| Formula | Symmetry | System | Method | Remark | Result | lab value |
|---|---|---|---|---|---|---|
| intermetallic NbNi8 | I4/mmm | +1.5% (100) biaxial strain | r2SCAN | - | net spin moment 0.3 Bohr magnetons per atom | - |
| intermetallic TaNb3Mo3Al | R3 | - | OFR2 | - | density of states N(E) averaged over approximately EF ± 0.2 eV 0.614 states/eV per atom | - |
| intermetallic Ta3Zr2Fe2 | C2/m | -1.2% (001) biaxial strain | r2SCAN | - | a-axis length 10.43 Å; b 3.094 Å; c 7.929 Å; crystallographic density Dx 11.52 g cm⁻³; average nearest-neighbor distance 2.485 Å; shortest Zr–X distance (X in the first shell) 2.599 Å | - |
| hexagonal ZnTe | P63mc | - | HSE06 | - | V/N 29 Å³/atom | volume 27.59 Å³/atom (diffraction) |
| Re3S4Se2 | P3m1 | - | LDA | doubtful: it includes the strain energy of another functional's geometry | ΔEf -0.3 eV/atom | - |
| Sn5Ge6C | Pm | - | MS-B86bl | doubtful: it includes the strain energy of another functional's geometry | ΔEf 0.3 eV/atom | - |
| Cr2ZrTi2CN4 | Imm2 | - | r2SCAN | - | net spin moment 0.5 Bohr magnetons per atom | - |
| tantalum tungsten titanium carbide Ta3WTi2C6 | P-3m1 | uniaxially strained by +1% along [11-20] | MACE-MPA-0 (machine-learned potential) | - | energy relative to the unstrained structure 1.457 meV per atom; uniaxial stress (tension positive) 4.341 GPa | - |
| Ca2Ti2S3O3 | Fmm2 | - | GW (G0W0 from r2SCAN) | - | calculated electronic band gap 1.8 eV | - |
| intermetallic Pd2AuCoSn4 | P-3m1 | - | LDA | doubtful: it includes the strain energy of another functional's geometry | ΔEf -0.3 eV/atom | - |
| lanthanum nitride La2N3 | P-3m1 | - | PET-OMat-S (machine-learned potential) | - | ΔEf -0.5 eV/atom | - |
| hafnium vanadium carbide Hf2V2C3 | C2/m | - | r2SCAN | - | density of states N(E) averaged over approximately EF ± 0.2 eV 0.387 states/eV per atom | - |
| TlAgMnSnCl6 | R3 | - | MS2 | - | net spin moment 0.5 Bohr magnetons per atom | - |
| intermetallic Y4CoNi3Ga8 | Cm | - | r2SCAN | - | density of states N(E) averaged over approximately EF ± 0.4 eV 0.483 states/eV per atom | - |
| InPO | C2/m | - | GW (G0W0 from r2SCAN) | - | calculated electronic band gap 1.3 eV | - |
| intermetallic IrCoPb2 | P4/mmm | - | MACE-MPA-0 (machine-learned potential) | without LO-TO splitting | highest Γ-point phonon frequency 114 cm-1 | - |